First-principles data

Ba3W2O9 (R-3c); r2SCANh; magnetic moment 0.00 μB/atom
In4LiZr3 (P4/mmm, No. 123); r2SCAN+rVV10; volume 20.7 Å³/atom
HgMgSSe (P3m1, No. 156), temperature: 900, carriers: holes, doping: 19; phonons at Γ and the response to a field (r2SCAN+rVV10); static permittivity, as AMSET was given it 12.0; polar phonon's effective energy 22 meV
YNiAl4 (Cmcm); DFT-PBEsol; bulk modulus 99 GPa
AgORb (I4/mmm, No. 139); DFT-r2SCAN; volume 24.4 Å³/atom [observed: volume 23.74 Å³/atom (diffraction)]
SnWO4 (Pnna), (010) surface; DFT-r2SCAN; ionization potential 5.27 eV
CLaZn (C2/m, No. 12); DFT-r2SCAN; volume 20.4 Å³/atom
Ag2BeGeSe4 (I-4, No. 82); DFT-r2SCAN; density 5.53 g/cm³; energy above competing phases 8 meV/atom; cohesive energy 3.36 eV/atom
HfZr3N4 (P-3m1); DFT-r2SCAN; mean linear thermal expansion at 300 K in the full quasi-harmonic approximation by r2SCAN 6.3 10⁻⁶/K; share of the positive part of the expansion at 300 K that modes with a negative Grüneisen parameter cancel, by r2SCAN 0.00 %
RuY5 (C2/m, No. 12); DFT-r2SCAN; magnetic moment 0.00 μB/atom
Nb2O6Y (C2/m, No. 12); r2SCAN+rVV10; spin polarisation of the current, negative for the minority spin 0.00 %; root-mean-square Fermi velocity 2.56 10⁵ m/s; lowest plasma frequency of any direction 0.10 eV; resistivity times mean free path 61.1 10⁻¹⁶ Ω m²; resistivity times mean free path, along the best axis 20.5 10⁻¹⁶ Ω m²; plasma frequency along a 0.14 eV
ordered scheelite-type Bi3FeMo2O12(110) surface; r2SCAN+U; ionization potential 8.17 eV
La3SnN (Pm-3m); DFT-r2SCAN; magnetic moment 0.00 μB/atom
CrB-type SiZr(101) surface; DFT-r2SCAN; work function 4.13 eV
half-Heusler NbRuSb; r2SCAN+rVV10; bulk modulus 187 GPa
cuprite (Cu2O), temperature: 300; Boltzmann equation in PET-MAD, on a structure that the potential relaxed and DFT didn't; share of the lattice thermal conductivity that is tunnelling between modes at 300 K by the Boltzmann equation in a learned potential 5.74 %; share of the heat-carrying phonons' scattering that is by four-phonon collisions at 300 K by the Boltzmann equation in a learned potential 30.8 %; free path beyond which half of the heat is carried at 300 K by the Boltzmann equation in a learned potential 6.5 nm; lattice thermal conductivity along a at 300 K by the Boltzmann equation in a learned potential 4.37 W/(m K); lattice thermal conductivity along b at 300 K by the Boltzmann equation in a learned potential 4.37 W/(m K); lattice thermal conductivity along c at 300 K by the Boltzmann equation in a learned potential 4.37 W/(m K) [observed: thermal conductivity 5.58 W/(m K) (cuprite, 299 K), thermal conductivity 5 W/(m K) (300 K)]
Cr2MnSe4 (C2/m, No. 12); DFT-r2SCAN; computed band gap 0.78 eV
LaO7TaY2 (Cmcm, No. 63); r2SCAN+rVV10; formation energy -3.77 eV/atom
F6H8N2Ti (P-3m1, No. 164); HSE06+D3; magnetic moment 0.00 μB/atom
alpha-SnS (Pnma); rev-vdW-DF2; magnetic moment 0.00 μB/atom
Mg4ZnSe5 (R3m), (11-20) surface; DFT-r2SCAN; surface energy 0.51 J/m2
LaPd5(30-31) surface (P6/mmm, No. 191); DFT-r2SCAN; surface energy 1.45 J/m2
BiCa2O6Sc (P21/c, No. 14); r2SCAN's bands fitted to HSE06's (with spin-orbit coupling); band gap of the bands used, in HSE06 with spin-orbit coupling 3.95 eV
Cu2BeSiTe4 (I-42m); AMSET without the carriers' screening of phonons (r2SCAN's bands fitted to HSE06's, with spin-orbit coupling); share of polar phonons in the pure crystal's scattering of holes at 600 K 89 %; ratio of the best axis's peak power factor with holes at 600 K by AMSET to the worst axis's at that doping 1.0; peak power factor with holes at 600 K by AMSET along the best axis 31.9 μW/(cm K²); conductivity with 10¹⁹ holes per cm³ at 600 K by AMSET 186 S/cm; mobility with 10¹⁹ holes per cm³ at 600 K by AMSET 116 cm²/(V s)
GaAlSb2 (R3m); G0W0 with spin-orbit coupling; computed band gap 0.93 eV
Ge3Mg2O8 (C2/m, No. 12); DFT-HSE06; magnetic moment 0.00 μB/atom
Bi4Nb2O11 (P-1, No. 2); DFT-r2SCAN; bulk modulus 78 GPa
WO3 (P21/c); r2SCAN+rVV10; largest acousto-optic figure of merit for longitudinal sound 100.91 10⁻¹⁵ s³/kg; largest Brillouin figure n⁷p²/ρv 1780 10⁻⁹ m² s/kg; change of the mean refractive index with pressure 18.27 10⁻³ per GPa; largest stress-optic coefficient 48.84 per TPa
Ba3LaO4 (C2/m), (100) surface; r2SCAN+rVV10; work function 2.79 eV
Sr6YAl(BO3)6 (R-3); r2SCANh; magnetic moment 0.00 μB/atom
CrFe11Si4 (R-3m, No. 166); r2SCAN, with independent particles; film's extinction coefficient k at 193 nm 1.82; film's refractive index n at 193 nm 2.01
NaO4Rh2 (Pnma, No. 62); DFT-r2SCAN; bulk modulus 176 GPa